Dy2Ti2O7 (Fd-3m): calculated and measured properties

### Electronic dielectric constant
| source | value | notes |
|---|---|---|
| r2SCAN0 | 4.67 | calculated |
| DFT (r2SCAN) | 5.42 | calculated |
| hybrid DFT (HSE06) | 4.9 | calculated |
| experiment | 5 | parameter of oscillator fit to infrared reflectivity |

### Bulk modulus
| source | value | notes |
|---|---|---|
| DFT (r2SCAN) | 208 GPa | calculated |
| experiment | 197 GPa | single crystal, resonant ultrasound spectroscopy |

### C12
| source | value | notes |
|---|---|---|
| DFT (r2SCAN) | 128 GPa | calculated |
| experiment | 122.1 GPa | single crystal, resonant ultrasound spectroscopy |

### C11
| source | value | notes |
|---|---|---|
| DFT (r2SCAN) | 369 GPa | calculated |
| experiment | 346.7 GPa | single crystal, resonant ultrasound spectroscopy |

### Density
| source | value | notes |
|---|---|---|
| DFT (r2SCAN) | 6.9 g/cm³ | calculated |
| r2SCAN0 | 7.01 g/cm³ | calculated |
| experiment | 6870 kg/m³, or 6.87 g/cm³ | - |

### C44
| source | value | notes |
|---|---|---|
| DFT (r2SCAN) | 108 GPa | calculated |
| experiment | 97.38 GPa | single crystal, resonant ultrasound spectroscopy |
| experiment | 97.4 GPa | at room temperature, by resonant ultrasound spectroscopy, on a single crystal |